Simulation summary

Calculations on orthorhombic nickel germanide (-1.5% uniaxial strain parallel to [010]) with r2SCAN yield a V/N of 13.3 Å³ per atom. Measurements on unstrained NiGe (Pnma) find a volume of 13.40 Å³/atom (diffraction).
With r2SCAN, we obtain for monoclinic BAl2N3 in Cc, monoclinic (-1% (100) biaxial strain) a cell length a of 5.042 angstrom, a b lattice parameter of 8.720 angstrom, a lattice parameter c of 4.956 angstrom, a density ρ of 3.423 g/cm³, an average nearest-neighbour interatomic distance of 1.681 angstrom and a shortest bond length from N to its first coordination sphere of 1.584 angstrom.
With mBEEF, we obtain for monoclinic NaAl2S3I in Cm, monoclinic (-2.25% biaxial strain in (001), no Poisson relaxation) (remark: doubtful: the cell may not be fully relaxed) a strain energy E_s of 7.889 meV atom⁻¹ and a direction-averaged in-plane stress σ_ip (positive for tension) of -1.885 GPa.
With PBEsol, we obtain for trigonal TiMo3C2N2 in P-3m1, trigonal a softest optical mode frequency at q = 0 (negative if unstable) of 143.3 cm^-1.
Calculations on HgSbP in P3m1 with optB88-vdW yield a softest optical mode frequency at q = 0 (negative if unstable) of 22.07 cm^-1.
Calculations on rhombohedral CdHg2Zn2Se5 in R3m, rhombohedral (+3.6% (0001) biaxial strain) with r2SCAN yield a cell length a of 4.355 angstrom, a lattice parameter c of 50.67 angstrom, a density ρ of 6.220 g/cm³, an average nearest-neighbour interatomic distance of 2.570 angstrom, a shortest bond length from Se to its first coordination sphere of 2.444 angstrom and a first-shell Se bond distance (max.) of 2.680 angstrom.
With HSE06, we obtain for tetragonal Rb2SrSnTe4 in I-42m, tetragonal a V/N of 40.2 Å³ per atom.
With HSE06, we obtain for tetragonal Na2TlAsSe4 in I-42m, tetragonal a formation energy from the elements of -0.63 eV per atom.
Calculations on tetragonal EuAg3Ga in I4mm, tetragonal with PBEsol+SOC yield a DOS within ~0.2 eV of E_F of 1.139 states/eV per atom, a maximum spin magnetic moment on a single atom of 6.504 Bohr magnetons and a maximum absolute local orbital moment of 0.387 Bohr magnetons.
Calculations on trigonal K2BaO2 in P-3m1, trigonal with BEEF-vdW yield a single-crystal elastic constant C33 of 13.45 GPa, a single-crystal elastic constant C44 of 16.29 GPa, a ν (Hill average) of 0.234, a polycrystalline longitudinal sound velocity of 3.306 km s⁻¹, a shear sound speed (polycrystalline) of 1.949 km s⁻¹ and a Debye temperature derived from elastic moduli of 224.7 K.
With PBEsol, we obtain for trigonal lithium hexafluorotitanate in P-31m, trigonal (+1.12% [0001]/[1-100] shear strain) a computed band gap of 4.75 eV.
Calculations on rhombohedral SrZnC2O6 in R-3, rhombohedral (+0.75% (10-10) biaxial strain) with DD-PBE0 yield a computed band gap of 8.00 eV.
With DSH, we obtain for tetragonal InGaAl2N4 in P-42m, tetragonal a computed minimum vertical band gap of 3.503 eV.
Calculations on orthorhombic Rh2PtCu3 in Amm2, orthorhombic with optB88-vdW yield a DOS within ~0.2 eV of E_F of 1.200 states/eV per atom.
With PBEsol, we obtain for ZrPdNiSi2 in I-4m2 a softest optical mode frequency at q = 0 (negative if unstable) of 114.9 cm^-1.
With r2SCAN, we obtain for InAlPSb in R3m (-3.6% biaxial strain in the (0001) plane) a strain along the (0001) plane normal of 2.037 %.
With r2SCAN+rVV10, we obtain for NbMo2Se2Te4 in P3m1 (-3% biaxial strain in the (0001) plane) a strain along the (0001) plane normal of 1.340 %.
With SCAN+rVV10, we obtain for monoclinic Te4Sb3AsI4 in Cm, monoclinic a computed band gap of 0.99 eV.
With WC, we obtain for orthorhombic Hf2Pd2LiAg in Amm2, orthorhombic a DOS within ~0.2 eV of E_F of 0.390 states/eV per atom.
Calculations on Zn5S2SeTe2 in Cm (-2% biaxial strain in the (001) plane) with Stillinger-Weber (force field) yield a softest optical mode frequency at q = 0 (negative if unstable) of 71.73 cm^-1.
Calculations on orthorhombic BaZnInGa2 in Imm2, orthorhombic with r2SCAN yield an electron-phonon interaction constant lambda of 0.501 and an electron mean free path at 300 K of 7.773 nm.
Calculations on Ba4LiZn in P4/mmm with PET-OMat-S (machine-learned potential) yield a G_VRH of 7.18 GPa, an isotropic Young's modulus in the Voigt–Reuss–Hill (VRH) scheme of 17.43 GPa, a single-crystal elastic constant C11 of 21.23 GPa, a single-crystal elastic constant C12 of 4.60 GPa, a single-crystal elastic constant C13 of 6.02 GPa and a single-crystal elastic constant C33 of 16.06 GPa.
Calculations on trigonal HfTaGaC in P-3m1, trigonal (+1% biaxial strain in (11-20), no Poisson relaxation) with PET-MAD-S 1.6 (machine-learned potential) yield a strain energy E_s of 3.545 meV atom⁻¹ and a direction-averaged in-plane stress σ_ip (positive for tension) of 3.771 GPa.
Calculations on LaNiAl in P4/nmm with PBEsol yield a bulk modulus B_0 of 77 GPa.
With PBEsol, we obtain for rhombohedral Ca2PtCu3 in R-3m, rhombohedral a formation energy from the elements of -0.38 eV per atom.
With PBEsol, we obtain for trigonal InAl3P3Bi in P3m1, trigonal (pressure: 3 GPa) a DOS within ~0.2 eV of E_F of 0.120 states/eV per atom.
With r2SCAN, we obtain for tetragonal Ba2AlO3Br in P4/nmm, tetragonal a V/N of 18.6 Å³ per atom.
With PBEsol, we obtain for orthorhombic TiCuZnGe in Pmmm, orthorhombic (remark: without LO-TO splitting) a highest phonon wavenumber at q = 0 (without LO–TO splitting) of 307 cm^-1.
Calculations on tetragonal Rb3CdH5 in I4/mcm, tetragonal with r2SCAN yield a cell length a of 7.959 angstrom, a lattice parameter c of 12.14 angstrom, a density ρ of 3.229 g/cm³, an average nearest-neighbour interatomic distance of 2.320 angstrom, a shortest bond length from Rb to its first coordination sphere of 2.887 angstrom and a first-shell Rb bond distance (max.) of 3.313 angstrom.
With MACE-MPA-0 (machine-learned potential), we obtain for tetragonal LaYS2 in P4/mmm, tetragonal a G_VRH of 42.65 GPa, an isotropic Young's modulus in the Voigt–Reuss–Hill (VRH) scheme of 109.7 GPa, a single-crystal elastic constant C11 of 140.4 GPa, a single-crystal elastic constant C12 of 87.44 GPa, a single-crystal elastic constant C13 of 27.66 GPa and a single-crystal elastic constant C33 of 200.4 GPa.
Calculations on orthorhombic In4GaAsSb4 in Imm2, orthorhombic (pressure: 4.5 GPa) with PBEsol yield a V/N of 29.6 Å³ per atom.
Calculations on SrTiO3 in P21/m (+1.5% uniaxial strain along [001]) with PBEsol yield a static dielectric constant of 10.0. Experimentally, unstrained SrTiO3 (Pm-3m) has a static permittivity of 310 (300 K, at 10-1000 GHz).